DFT results

In2ZnGeN4 [I-4] by HSE06 hybrid DFT → mass density 6.628 g/cm^3, ⟨dNN⟩ 1.964 Å, a-axis length 4.744 Å, lattice parameter c 9.434 Å, average of the 4 shortest interatomic distances from the In site 2.148 Å
Hf2ZrRh [P4/mmm] by RPA@r2SCAN → heat of formation -0.43 eV per atom
BiSeBr [P6_3mc] by HSE06+D3 → theoretical direct band gap 2.037 eV [expt.: BiSeBr (Pnma): smallest direct gap 1.54 eV (film, room-temperature photoluminescence peak)]
Rb2ZnCl4 [I4/mmm] by r2SCAN meta-GGA (remark: without LO-TO splitting) → maximum zone-center phonon frequency (no LO-TO splitting) 220 1/cm
BeMgGe2As4 [I-42m] by HSE06 hybrid DFT → average electron effective mass 0.13 m0
TeO2 [Pmc2_1] by r2SCAN+D3(BJ) → mass density 5.751 g/cm^3, ⟨dNN⟩ 1.875 Å, a-axis length 5.329 Å, b-axis length 4.405 Å, lattice parameter c 15.71 Å, average of the 3 shortest interatomic distances from the Te site 1.909 Å [expt.: TeO2 (paratellurite, P41212): density 6 g/cm³ (293 K)]
BaSrCa2Sb2O [I4mm], (001) in-plane biaxial strain of -3.6% by DFT (PBEsol) → cell volume per atom 27.0 Å3/atom
InAl2P2As [P3m1] by DFT (PBEsol) → lowest ω_opt(Γ) (< 0 if imaginary) 53.32 1/cm
SrPb2SnO [P4/mmm], same cell size and shape as Ba2SrSnO by r2SCAN meta-GGA → theoretical E_gap 0.00 eV
orthorhombic RuB2 by HSE06 hybrid DFT → heat of formation -0.39 eV per atom
AgInGeO4 [I-4] by DFT (PBEsol) → elastic constant C33 55.21 GPa, elastic constant C44 15.65 GPa, VRH Poisson's ratio 0.407, longitudinal wave velocity of the polycrystalline aggregate 3.830 km/s, shear sound speed (polycrystalline) 1.514 km/s, Debye temperature from elastic wave velocities 201.9 K
Cu2MnGeS2Te2 [Fmm2] by DFT-LDA → mean density of states in a window of roughly ±0.2 eV centred on EF 0.201 states/eV per atom, degree of spin polarisation around EF 6.41 %, maximum atom-resolved spin moment 4.345 μ_B
CaCdGa3 [I-4m2] by DFT (PBEsol) → bulk modulus B 58 GPa
cinnabar-type HgO, uniaxial strain ε = +1.6% along [0001] by B3PW91 → theoretical direct band gap 3.145 eV
RbPbTlBr6 [P312] by r2SCAN meta-GGA → a-axis length 7.578 Å, lattice parameter c 7.324 Å, mass density 4.451 g/cm^3, ⟨dNN⟩ 2.884 Å
TiAl2 [P2/m] by PBEsol+DMFT → maximum dynamically screened moment of a d shell in the paramagnetic state 0.179 μ_B, largest instantaneous d-shell magnetic moment 1.648 μ_B, quasiparticle mass renormalisation 1.178